Calculated properties

Ag2HgSnSeS3 [Cm] was studied in QSGW with the vertex, where its vertex-corrected QSGW band gap equals 1.05 eV and its minimum vertical gap E_g,dir at the vertex-corrected QSGW level equals 1.05 eV.
Al2C [P63/mmc] was studied in QSGW with the vertex, where its vertex-corrected QSGW band gap equals 0.47 eV and its minimum vertical gap E_g,dir at the vertex-corrected QSGW level equals 1.08 eV.
iridarsenite (IrAs2) [P21/c] was studied in QSGW with the vertex, where its vertex-corrected QSGW band gap equals 1.12 eV and its minimum vertical gap E_g,dir at the vertex-corrected QSGW level equals 1.29 eV. When it is measured, the optical gap is 1.0 eV (arsenopyrite type, powder, 298 K, approximate value, diffuse reflectance).
K2MgS2 [Ibam] was studied in QSGW with the vertex, where its vertex-corrected QSGW band gap equals 5.32 eV and its minimum vertical gap E_g,dir at the vertex-corrected QSGW level equals 5.59 eV.
Within QSGW with the vertex, MgSnAsP [I212121] is found to have a vertex-corrected QSGW band gap of 1.88 eV and a minimum vertical gap E_g,dir at the vertex-corrected QSGW level of 1.88 eV.
Ga2Te3 [Cc] was studied in QSGW with the vertex, where its vertex-corrected QSGW band gap equals 1.66 eV and its minimum vertical gap E_g,dir at the vertex-corrected QSGW level equals 1.81 eV. As measured, Ga2Te3 (sphalerite, F-43m) has a band gap of 1.35 eV (298 K).
wurtzite CdSe [P63mc] was studied in QSGW with the vertex, where its vertex-corrected QSGW band gap equals 2.06 eV and its minimum vertical gap E_g,dir at the vertex-corrected QSGW level equals 2.06 eV. Measurements on it find a band gap of 1.74 eV (300 K) and a band gap of 1.7 eV (300 K).
spinel ZnGa2O4 was studied in QSGW with the vertex, where its vertex-corrected QSGW band gap equals 5.98 eV and its minimum vertical gap E_g,dir at the vertex-corrected QSGW level equals 6.18 eV.
Within QSGW with the vertex, In4As3P [P-43m] is found to have a vertex-corrected QSGW band gap of 0.72 eV and a minimum vertical gap E_g,dir at the vertex-corrected QSGW level of 0.72 eV.
pyrite-type PtN2 was studied in QSGW with the vertex, where its vertex-corrected QSGW band gap equals 2.36 eV and its minimum vertical gap E_g,dir at the vertex-corrected QSGW level equals 2.70 eV.
Sb2Se2S [R-3m] was studied in QSGW with the vertex, where its vertex-corrected QSGW band gap equals 0.48 eV and its minimum vertical gap E_g,dir at the vertex-corrected QSGW level equals 0.48 eV. As measured, Sb2Se2S (alloy, Pnma) has a band gap of 1.25 eV (nanostructure, optical absorption).
Li2SrSe2 [P-3m1] was studied in QSGW with the vertex, where its vertex-corrected QSGW band gap equals 5.03 eV and its minimum vertical gap E_g,dir at the vertex-corrected QSGW level equals 5.22 eV.